{"formula": "Be3ZnO4", "sg": "Amm2", "xc": "PBE", "bulk modulus K [GPa]": 167}
{"formula": "rock-salt ZrN", "sg": "#225", "xc": "LDA", "remark": "doubtful: it includes the strain energy of another functional's geometry", "ΔE_f [eV/atom]": -2.41, "lab value": "formation enthalpy -87 kcal/mol (298 K)"}
{"formula": "orthorhombic Hf2SnGeO8", "sg": "#71", "xc": "r2SCAN", "ΔE_f [eV/atom]": -2.75}
{"formula": "orthorhombic Pd2GeSi", "sg": "#26", "case": "(010) surface plane, 12.6-Å-thick slab", "xc": "PET-OMAD-S (machine-learned potential)", "specific surface energy [J/m²]": 1.63}
{"formula": "NiAs-type CrSb", "sg": "#194", "xc": "PBEsol", "volume per atom [Å³/atom]": 19.3, "lab value": "volume 19.88 Å³/atom (diffraction)"}
{"formula": "monoclinic Mg2Cd2HgTe5", "sg": "#5", "xc": "r2SCAN+D3(BJ)-ATM", "volume per atom [Å³/atom]": 34.2}
{"formula": "BiSb3Te6", "sg": "Cm", "xc": "PBEsol+D3(BJ)", "theoretical occupied-unoccupied gap [eV]": 0.060}
{"formula": "trigonal HfMoCN", "sg": "#156", "case": "point defect Va(Hf)[0], simulation box of 36 atoms", "xc": "r2SCAN", "average nearest-neighbor outward relaxation at the defect site [Å]": 0.085, "largest atomic shift in the host crystal [Å]": 0.098}
{"formula": "tetragonal LaYV2O8", "sg": "#119", "xc": "PET-MAD-S 1.6 (machine-learned potential)", "volume per atom [Å³/atom]": 14.2}
{"formula": "monoclinic Au3CuSn4", "sg": "#12", "case": "(100) surface plane, 16.1-Å-thick slab", "xc": "PBEsol+D3(BJ)", "density of states within about 0.2 eV of the Fermi energy [states/eV per atom]": 0.440}
{"formula": "Bi2S3", "case": "P substituting for S (3-fold site) in a sheet, 8.33% P", "xc": "PBE+D3(BJ)", "total spin moment m_s of the cell [Bohr magnetons]": 1, "maximum atom-resolved spin moment [Bohr magnetons]": 0.163}
{"formula": "tetragonal Al3PAs2", "sg": "#119", "xc": "SevenNet-0 (machine-learned potential)", "bulk modulus K [GPa]": 77}